With rMGGAC, we obtain for CuF₂ (Cmce) (remark: not the ground state) a magnetic moment of 0.33 μ_B/atom.
Calculations on La2MnZnAs2S2 (P-4m2) (+1% biaxial strain in the (100) plane) with LDA yield a magnetic moment of 0.00 μ_B/atom.
With r²SCAN, we obtain for CuMoO4 (Cmcm) a magnetic moment of 0.17 μ_B/atom.
Calculations on K₆Fe₂O₅ (Cm) (+1.6% uniaxial strain parallel to [001]) with PBEsol0 yield a magnetic moment of 0.00 μ_B/atom.
Calculations on BaOsSbO₆ (P312) with PBEsol yield a magnetic moment of 0.30 μ_B/atom.
With LDA, we obtain for Fe₂PtAl₃ (P4/mmm) (+2% uniaxial strain parallel to [100]) a magnetic moment of 0.08 μ_B/atom.
With LDA (VWN), we obtain for Pd2PtNi9 (P4/mmm) (on the lattice of Fe2PtNi9) a magnetic moment of 0.51 μ_B/atom.
Calculations on FeTa₂TeS₅ (Cm) with r²SCAN yield a magnetic moment of 0.26 μ_B/atom.
Calculations on Cu₂CrBr₆ (R3) (in the Cu₂CrCl₆ lattice) with r2SCAN+rVV10 yield a magnetic moment of 0.44 μ_B/atom.
With revTPSS, we obtain for NiCu (Pm-3m) (in the IrCu lattice) a magnetic moment of 0.12 μ_B/atom.
Calculations on CrV2CN2 (Fmmm) (+1% biaxial strain in the (001) plane) with r²SCAN (remark: doubtful) yield a magnetic moment of 0.00 μ_B/atom.
Calculations on CeAuOS (Cmme) (+5.4% shear, axes [010] and [001]) with PBEsol+SOC yield a magnetic moment of 0.19 μ_B/atom.
Calculations on MnBAsO (Pmc21) with HSE06 yield a magnetic moment of 0.00 μ_B/atom.
With SOGGA11, we obtain for Sr₂LaMn₂O₇ (I4mm) (FM) a magnetic moment of 0.58 μ_B/atom.
With sX-LDA, we obtain for AgCr₄MnSe₈ (F-43m) a magnetic moment of 1.14 μ_B/atom.
Calculations on BaLaFe₂O₅ (P4/mmm) with PBEsol+SOC yield a magnetic moment of 0.79 μ_B/atom.
Calculations on Ni₃Co₄Al (P4/mmm) (in the Ti₃Co₄Al lattice) with r²SCAN yield a magnetic moment of 1.18 μ_B/atom.
Calculations on Gd3S2F4 (I4/mmm) (-3% uniaxial strain along [001]) with HSE06 yield a magnetic moment of 2.34 μ_B/atom.
With PBEsol+SOC, we obtain for SnReMoS6 (P3m1) a magnetic moment of 0.08 μ_B/atom.
With N12, we obtain for MgAg2MnO4 (P2/m) (-0.75% biaxial strain in the (001) plane) a magnetic moment of 0.38 μ_B/atom.
With GAM, we obtain for WCrSi₃C₅ (P3m1) a magnetic moment of 0.19 μ_B/atom.
Calculations on UCoGa (P-62m) with PBEsol yield a magnetic moment of 0.32 μ_B/atom. In the lab, it shows a saturation moment per atom of 0.2167 μB (spontaneous magnetization).
With PBEsol, we obtain for IrCo₃Ni (Imm2) (biaxial ε∥ = -2%, (010) plane) a magnetic moment of 0.00 μ_B/atom.
Calculations on Pu₂O₂S (P-3m1) (+2.4% uniaxial strain parallel to [0001]) with optPBE-vdW yield a magnetic moment of 2.00 μ_B/atom.
Calculations on ZnNi5 (P6/mmm) with r²SCAN yield a magnetic moment of 0.48 μ_B/atom.
With HSE06, we obtain for Fe6Ga2N (P4/mmm) (+1.6% biaxial strain in the (001) plane) a magnetic moment of 1.75 μ_B/atom.
Calculations on HfNi7 (P-6m2) with PBEsol yield a magnetic moment of 0.14 μ_B/atom.
With r²SCAN, we obtain for TaNb₂Cr₂N₅ (Imm2) a magnetic moment of 0.51 μ_B/atom.
Calculations on Cr₂OTeI₂ (Pmmn) (P = 1 GPa) with HSE12 yield a magnetic moment of 1.00 μ_B/atom.
Calculations on Nb₃MnO₆ (P6₃22) with HSE06 yield a magnetic moment of 0.49 μ_B/atom.
With PBEsol, we obtain for Co₃Pt₂Cu (C2/m) (biaxial ε∥ = -0.75%, (001) plane) a magnetic moment of 0.95 μ_B/atom.
With r²SCAN, we obtain for CoPtCu₂Al₄ (P4mm) (remark: doubtful: it relaxed to a cell whose proportions differ from the given one's by over 8%) a magnetic moment of 0.11 μ_B/atom.